Simulation summary

Within r²SCAN+SOC, neutral V_W in TaW2Si6 in #12 (27-atom supercell, referenced to the pure elements) (remark: doubtful: it includes the strain energy of another functional's geometry) is found to have an E_f of 3.7 eV.

a (100)-oriented NiAl5 surface in #12 (6.7 Å thin film) was studied in DFT (LDA), where its surface formation energy equals 1.0 J/m².

CdZn5O6 in R3 was studied in MACE-MPA-0 (machine-learned potential), where its average volume per atom equals 13 A^3/atom.

Within rev-vdW-DF2, neutral V_Ga (site 1 of 8) in ordered GaSe0.75S0.25 in #156 (simulation box of 48 atoms) (remark: doubtful) is found to have a net magnetic moment of the simulation cell (spin only) of 0.001 μ_B and a highest spin moment of any atom of 0.000 μ_B.

Within RPBE, neutral V_Na (4-fold site) in Na2SO4 in #63 (simulation box of 28 atoms) is found to have a net magnetic moment of the simulation cell (spin only) of 0.996 μ_B and a highest spin moment of any atom of 0.091 μ_B.

Within DFT-PBEsol, Ag_Pt in orthorhombic PtSi (25% Ag-doped) is found to have a D(E) averaged from about 0.4 eV below to about 0.4 eV above EF of 0.312 states/eV per atom.

The (001) facet of wulfenite (PbMoO4) (9.0 Å thin film) was studied in DFT-PBE, where its ionization potential equals 6.9 eV.

Sb_Cd (site 3 of 4) in Cd6SSe5 in #146 (1/12 substitution) was studied in DFT-r2SCAN, where its substitutional energy equals 3.0 eV.

Within revPBE, an atomically thin sheet of GaSe is found to have an ionization potential of 5.7 eV.

Within DFT-r2SCAN, a (100)-oriented slab of Ni2MnGa (approximately 8 Å in thickness, {110}-oriented in the parent tetragonal frame, scandium in place of the outermost manganese) is found to have a net magnetic moment μ of 0.6 μB per atom.

Zr2AlN MAX phase was studied in DFT (LDA), where its D(E) averaged from about 0.4 eV below to about 0.4 eV above EF equals 0.374 states/eV per atom.

Within PBE0, ordered ZnSe0.5S0.5 in #156 is found to have a calculated width of the largest electronic gap close to EF of 3.312 eV and a calculated ε(lowest unoccupied) − ε(highest occupied) of 3.312 eV.

Within r²SCAN0, MgNi2O4 in #88 is found to have a highest spin moment of any atom of 0.998 μ_B.

Within DFT-PBEsol, fcc Ni is found to have a D(E) averaged from about 0.4 eV below to about 0.4 eV above EF of 1.470 states/eV per atom, a spin polarization near EF of -70.64 % and a highest spin moment of any atom of 0.701 μ_B. Experimentally, Ni (Fm-3m) has an ordered moment of 0.62 μB (for Ni, neutron scattering).

Within optB88-vdW, NaCu2 in #227 is found to have a D(E) averaged from about 0.4 eV below to about 0.4 eV above EF of 0.277 states/eV per atom.

Within DFT-PBE, a (010)-oriented CdZnSb3I surface in #9 (5.0 Å thin film) is found to have an ionization potential of 4.2 eV.

A (111)-oriented slab of La3In (film thickness ~9 Å) was studied in DFT-PBE, where its length of lattice vector a equals 7.178 angstrom, its average nearest-neighbour interatomic distance equals 3.443 angstrom and its separation of the outermost nuclei along the surface normal equals 5.837 angstrom.

ordered Sr0.25Ca0.75Pb3 in #229 was studied in TPSS (remark: doubtful), where its D(E) averaged from about 0.4 eV below to about 0.4 eV above EF equals 0.507 states/eV per atom.

The (110) surface of FePt2Hg in P4/mmm (8.1 Å film) was studied in DFT-r2SCAN, where its D(E) averaged from about 0.2 eV below to about 0.2 eV above EF equals 0.628 states/eV per atom.

Within PBE+D3(BJ), neutral V_Al (site 2 of 3) in Al3BP4 in #8 (simulation box of 32 atoms) (remark: doubtful: the cell, or its vacuum, may be too small for this result) is found to have a net magnetic moment of the simulation cell (spin only) of 0.969 μ_B and a highest spin moment of any atom of 0.353 μ_B.

Within revPBE, a sheet of BiSbSTe2 is found to have an ionization potential of 4.4 eV.

Within DFT-PBE, ordered Sc0.5In0.5N in #123 is found to have a calculated band gap of 0.6 eV.

Neutral V_O (site 2 of 5) in Ba4Zr3SnO12 in #123 (simulation box of 40 atoms) was studied in DFT-PBEsol, where its net magnetic moment of the simulation cell (spin only) equals 0.081 μ_B and its highest spin moment of any atom equals 0.007 μ_B.

Na2TaNbO6 in #225 was studied in DFT-PBEsol, where its ΔHf equals -2.6 eV atom⁻¹.